First-principles data

Compound, Symmetry, Case, measured, Method, Remark, Result
trigonal ordered In0.5Al0.5N, P3m1, uniaxial strain ∥ [0001]: +0.5%, -, vdW-DF-cx, -, average electron effective mass 0.16 m_0
tetragonal MoCs2OF5, I4mm, -, -, optB88-vdW, -, max. atomic spin moment ms 0.820 Bohr magnetons
tetragonal Zn2TiSi, P4/mmm, -, -, optB88-vdW, -, formation energy from the elements -0.30 eV/atom
tetragonal BiZnTi, I4/mmm, -, -, DFT (PBEsol), without LO-TO splitting, ω_max(Γ) 261 cm-1
Cu2GaSbSe4, I-42m, -, -, DFT (PBEsol), -, mean atomic volume 23.7 Å³ per atom
trigonal Ti3W2Ta4, P-3m1, -, -, DFT (PBEsol), without LO-TO splitting, ω_max(Γ) 220 cm-1
hexagonal VSe, P63/mmc, -, -, DFT-LDA, not the ground state, magnetization M 0.91 μB per atom
orthorhombic Cu2SiS3, Imm2, -, -, hybrid DFT (HSE06), without LO-TO splitting, ω_max(Γ) 577 cm-1
YCuSe2, C2/m, -, -, r2SCAN+D3(BJ)-ATM, doubtful: it includes the strain energy of another functional's geometry, formation energy from the elements -1.44 eV/atom
WC-type ZrTe, -, -, volume 23.68 Å³/atom (diffraction), DFT-LDA, -, mean atomic volume 22.9 Å³ per atom
Zr2AgIn, Pmm2, -, -, DFT (PBEsol), -, Poisson's ratio (Hill) 0.357; polycrystalline longitudinal sound velocity 4.318 km s⁻¹; polycrystalline shear wave velocity 2.035 km s⁻¹; Debye temperature from elastic constants 250.1 K
YNiHgSi2, I-4m2, -, -, mBEEF, -, electronic DOS in a window of about ±0.2 eV centered on the Fermi energy 0.234 states/eV per atom
orthorhombic AlSc5N6, Pmmm, -, -, vdW-DF3-opt1, -, mean atomic volume 10.8 Å³ per atom
D022 Al3Nb, I4/mmm, -, -, WC, without LO-TO splitting, ω_max(Γ) 364 cm-1
trigonal Sr2PI, P-3m1, -, -, DFT (PBEsol), -, mean atomic volume 33.9 Å³ per atom
SrAuH3, R3m, -, -, DFT (r2SCAN), -, formation energy from the elements -0.39 eV/atom
cubic Sr, Fm-3m, -, volume 56.32 Å³/atom (diffraction), DFT (PBEsol), -, mean atomic volume 51.9 Å³ per atom
monoclinic ordered Sn0.75Ge0.25Se, Pm, -, -, DFT-LDA, -, mean atomic volume 24.7 Å³ per atom
orthorhombic CaO2, Immm, -, CaO2 (I4/mmm): density 3.23 g/cm³, DFT (r2SCAN), -, cell parameter a 4.008 angstrom; b lattice parameter 4.185 angstrom; lattice constant c 4.581 angstrom; ρ_calc 3.115 g/cc; average nearest-neighbor distance 1.805 angstrom; shortest center-to-vertex distance in the O coordination polyhedron 1.502 angstrom
WRu2Ni, P4/mmm, -1% uniaxial strain along [001], -, DFT (PBEsol), -, mean atomic volume 13.1 Å³ per atom
hexagonal AlRuMo6C4, P-6m2, -, -, DFT (PBEsol), -, formation energy from the elements -0.04 eV/atom
Zr2Si, I4/mcm, -, -, PET-OMAD-S (machine-learned potential), without LO-TO splitting, ω_max(Γ) 323 cm-1
Sc3CoCu2, P2/m, -, -, SevenNet-l3i5 (machine-learned potential), -, mean atomic volume 16.6 Å³ per atom
monoclinic CdZnIrSr, Cm, -, -, hybrid DFT (HSE06), -, computed band gap 0.00 eV
hexagonal AuCaAs, P-6m2, -, -, DFT (PBEsol), -, formation energy from the elements -0.85 eV/atom
rhombohedral WY6O12, R-3, -, volume 13.48 Å³/atom (diffraction), vdW-DF2, -, mean atomic volume 14.4 Å³ per atom
cubic CuAgLaSr, F-43m, -, -, hybrid DFT (HSE06), doubtful: it includes the strain energy of another functional's geometry, formation energy from the elements -0.12 eV/atom
orthorhombic Zn3CdMgSe5, Imm2, -, -, PET-MAD-S 1.6 (machine-learned potential), without LO-TO splitting, ω_max(Γ) 332 cm-1
tetragonal HgNaPS4, I-4, -, -, DFT (PBEsol), -, direction-averaged hole mass mh (harmonic mean) 1.468 m_0
rhombohedral MgBaTe2, R-3m, -, -, DFT (r2SCAN), without LO-TO splitting, ω_max(Γ) 201 cm-1
ZrAgGa, F-43m, -, -, DFT (r2SCAN), -, formation energy from the elements -0.18 eV/atom
tetragonal HgZn4SeTe4, I-4, -, -, WC, -, average electron effective mass 0.06 m_0